ZnHg3Mg2S6 [No. 156] / PET-OMat-S (machine-learned potential) / cell volume per atom 24.5 A^3/atom
NaCu2AsSe4 [P-42m] / r2SCAN / cell volume per atom 24.1 A^3/atom
CaSbO3 [No. 148] / SevenNet-l3i5 (machine-learned potential) / cell volume per atom 14.1 A^3/atom
scandium monotelluride (ScTe) [No. 194] / HISS / cell volume per atom 24.9 A^3/atom; vs experimental value: volume = 24.71 Å³/atom (293 K, diffraction)
NiSb4Te7 [No. 164], P = 2 GPa / optPBE-vdW / cell volume per atom 29.6 A^3/atom
ZnInF6 [R-3], +2.4% uniaxial strain along [0001] / PET-OMAD-S (machine-learned potential) / cell volume per atom 13.6 A^3/atom
Al2Ga5As4Sb3 [No. 160] / r2SCAN / cell volume per atom 25.5 A^3/atom
carbon bisulfide (CS2) [No. 60] / rVV10 / cell volume per atom 25.3 A^3/atom